According to DFT (r2SCAN), LiCoCrO4 (#76) has a mean atomic volume of 9.3 Å^3/atom. Measurements on Cu2GeSe3 (Cc) find a volume of 21.48 Å³/atom (293 K, diffraction). According to r²SCAN+rVV10, orthorhombic Cu2GeSe3 has a mean atomic volume of 21.3 Å^3/atom. According to DFT (r2SCAN), Ca2Tb3Si3 (Cmcm) has a mean atomic volume of 25.9 Å^3/atom. At the r²SCAN+rVV10 level, Na2RaCdAs2 (#26) shows a mean atomic volume of 28.2 Å^3/atom. According to DFT (r2SCAN), Hf4CoP (#97) has a mean atomic volume of 17.8 Å^3/atom. Experimentally, FeCl2 (R-3m) has a volume of 21.91 Å³/atom (diffraction). According to r²SCAN+rVV10, FeCl2 (#157) has a mean atomic volume of 20.4 Å^3/atom. At the hybrid DFT (HSE06) level, Ga2Cr3O8 (#12) shows a mean atomic volume of 10.8 Å^3/atom. At the r²SCAN+U level, BaLaNiO4 (#107) shows a mean atomic volume of 13.9 Å^3/atom. According to DFT (r2SCAN), Li5Mn2BiN2 (#63) has a mean atomic volume of 15.4 Å^3/atom. In the lab, KCr(C2O4)2·2H2O (C2/m) shows a volume of 11.79 Å³/atom (298 K, diffraction). At the r²SCAN+U level, KCr(C2O4)2·2H2O (#12) shows a mean atomic volume of 11.7 Å^3/atom. In the lab, CaTiN2 (Pmmn) shows a volume of 13.41 Å³/atom (293 K, diffraction). According to DFT (PBE), CaTiN2 (#166) has a mean atomic volume of 11.7 Å^3/atom. According to DFT (r2SCAN), Cs4Na2Tl2Pb7 (#5) has a mean atomic volume of 47.3 Å^3/atom. At the DFT (r2SCAN) level, CsNiScTe3 (Cmcm) shows a mean atomic volume of 33.3 Å^3/atom. According to DFT (PBE), ZnSiF6 (#148) has a mean atomic volume of 12.0 Å^3/atom. Experimentally, Mn2Au (I4/mmm) has a volume of 15.76 Å³/atom (diffraction). At the DFT (r2SCAN) level, Mn2Au (C2/c) shows a mean atomic volume of 15.7 Å^3/atom. At the DFT (r2SCAN) level, Na2GeWO6 (#14) shows a mean atomic volume of 10.4 Å^3/atom. At the DFT (r2SCAN) level, TaVCo (#63) shows a mean atomic volume of 13.6 Å^3/atom. Measurements on La3SbO3 (C2/m) find a volume of 22.02 Å³/atom (293 K, diffraction). At the r²SCAN+rVV10 level, La3SbO3 (#12) shows a mean atomic volume of 21.9 Å^3/atom. At the DFT (r2SCAN) level, Nb2Co2GaSb (#115) shows a mean atomic volume of 16.4 Å^3/atom. At the r²SCAN+U level, Cs2FeVBr6 (#225) shows a mean atomic volume of 30.8 Å^3/atom. Experiment gives BiMg2O2(PO4) (Pnma) a volume of 12.25 Å³/atom (diffraction). According to r²SCAN+rVV10, BiMg2O2(PO4) (#63) has a mean atomic volume of 12.2 Å^3/atom. According to r²SCAN+rVV10, Mg8O7F2 (#2) has a mean atomic volume of 9.9 Å^3/atom. Experiment gives KAgSe (P4/nmm) a volume of 25.84 Å³/atom (diffraction). According to DFT (r2SCAN), KAgSe (#194) has a mean atomic volume of 27.3 Å^3/atom. According to DFT (PBE), CaSn (#221) has a mean atomic volume of 29.0 Å^3/atom. According to DFT (r2SCAN), Li2CuVO4 (#31) has a mean atomic volume of 10.8 Å^3/atom. According to DFT (r2SCAN), LiSc2NiSi2 (#189) has a mean atomic volume of 15.9 Å^3/atom. According to r²SCAN+rVV10, CaInBr3 (#63) has a mean atomic volume of 31.7 Å^3/atom. According to DFT (r2SCAN), Fe2PdP (#121) has a mean atomic volume of 12.7 Å^3/atom. Experimentally, Sn2P2O7 (P-1) has a volume of 15.19 Å³/atom (293 K, diffraction). At the DFT (r2SCAN) level, Sn2P2O7 (#43) shows a mean atomic volume of 17.6 Å^3/atom. Experimentally, Sb2O3 (Fd-3m) has a volume of 17.10 Å³/atom (diffraction). According to DFT (PBE), Sb2O3 (#40) has a mean atomic volume of 22.5 Å^3/atom. According to DFT (r2SCAN), Li4Mg3O5 (#166) has a mean atomic volume of 8.5 Å^3/atom. At the DFT (PBE) level, Li5Co2H13 (R-3) shows a mean atomic volume of 7.2 Å^3/atom.